Computed values

wurtzite gallium nitride (space group #186), -2.4% uniaxial strain along [1-100] by PET-OMAD-S (machine-learned potential) => V/N 11 Å3/atom [measured: unstrained GaN (P63mc): volume 11.52 Å³/atom (diffraction)]
B2 TaMo by revTPSS => V/N 16 Å3/atom
NaTlO2 (space group #166) by PBE+D3(BJ) => V/N 14 Å3/atom
ordered CdS0.75Te0.25 (space group #156) by PET-MAD-S 1.6 (machine-learned potential) => polycrystalline shear modulus in the Voigt-Reuss-Hill approximation 15.55 GPa, Hill-averaged Young's modulus 42.52 GPa, elastic stiffness coefficient c11 75.41 GPa, elastic stiffness coefficient c12 44.97 GPa, elastic stiffness coefficient c13 39.18 GPa, elastic stiffness coefficient c33 82.06 GPa
Ag3Cu4Al5 (space group #35), at 20 GPa by EAM (force field) => V/N 13 Å3/atom
ordered Mg0.25Zn0.75O (space group #156), -3% uniaxial strain along [0001] by DFT-PBEsol => unit-cell parameter a 3.284 angstrom, lattice parameter c 10.05 angstrom, mass density 5.030 g cm⁻³, avg. NN distance r_NN 1.969 angstrom, d_min(Mg–first shell) 1.960 angstrom, longest center-to-vertex distance in the Mg coordination polyhedron 1.978 angstrom
WVO4 (space group P21/c) by DFT-PBE => d_min(W–first shell) 1.950 angstrom, longest center-to-vertex distance in the W coordination polyhedron 1.985 angstrom
MgHgTe2 (space group P3m1) by DFT-PBEsol => bulk elastic modulus 39 GPa
ordered Sn0.125Ge0.875 (space group #38), +2% uniaxial strain along [100] by optB88-vdW => average DOS within approximately ±0.2 eV of the Fermi level 0.058 states/eV per atom, E(ε) − E(0) 2.424 meV/atom, uniaxial stress (tension positive) 1.554 GPa
ordered Cd0.75Zn0.25Se (space group #8), +2% biaxial strain in the (010) plane by SevenNet-0 (machine-learned potential) => E(ε) − E(0) 4.769 meV/atom, mean in-plane stress (negative in compression) 1.369 GPa
MgGeO2 (space group P4mm), at 3 GPa by GLLB-SC => direction-averaged hole mass m_h (harmonic mean) 1.783 m₀
ordered Hf0.75Ti0.25N (space group #221), on the lattice of Hf3ZrN4 by hybrid DFT (HSE06) => calculated VBM–CBM gap 0.0 eV
ordered Sn0.5Si0.5O2 (space group #20) by DFT-PBEsol => direction-averaged hole mass m_h (harmonic mean) 3.917 m₀
ordered Si0.5Ge0.4Sn0.1 (space group #160), at 2 GPa by DFT (r2SCAN) => ΔV/V -2.387 %
rhodochrosite (MnCO3) (space group R-3c) by DFT (r2SCAN) (remark: doubtful) => direction-averaged hole mass m_h (harmonic mean) 3.616 m₀
rock-salt hafnium carbide by DFT (LDA) (remark: without LO-TO splitting) => highest phonon wavenumber at q = 0 (without LO–TO splitting) 462 cm^-1
Sr2TiSnO6 (space group #123) by DFT-PBEsol => unit-cell parameter a 3.989 angstrom, lattice parameter c 7.943 angstrom, mass density 5.752 g cm⁻³, avg. NN distance r_NN 2.123 angstrom, d_min(Sn–first shell) 1.994 angstrom, longest center-to-vertex distance in the Sn coordination polyhedron 2.057 angstrom
Fe6PtGe (space group P4/mmm), -1.6% uniaxial strain along [001] by DFT-PBE => V/N 12 Å3/atom
PtAs2 (platinum diarsenide) (space group #164) by r2SCAN+rVV10 => average DOS within approximately ±0.2 eV of the Fermi level 0.404 states/eV per atom, ⟨v_F⟩ 10.74 10⁵ m/s
ordered Zr0.5Ti0.5CoSi2 (space group #6), +1% biaxial strain in the (100) plane by DFT-PBE => average DOS within approximately ±0.2 eV of the Fermi level 0.518 states/eV per atom
WMoO6 (space group P4/mmm) by DFT-PBE (remark: doubtful: the gap is so narrow that the bands may be inverted) => direction-averaged hole mass m_h (harmonic mean) 1.881 m₀
CdBeF4 (space group Cmmm) by DFT-PBEsol => mass density 4.939 g cm⁻³, avg. NN distance r_NN 1.821 angstrom, unit-cell parameter a 6.505 angstrom, unit-cell edge length b 6.720 angstrom, lattice parameter c 3.037 angstrom, average distance from the Be site to its 6 nearest neighbors 1.826 angstrom
cubic cesium germanium chloride by DFT-PBEsol => bulk elastic modulus 31 GPa
Ba2CuCl4I2 (space group #139) by DFT-PBEsol => ΔE_f -1.7 eV atom⁻¹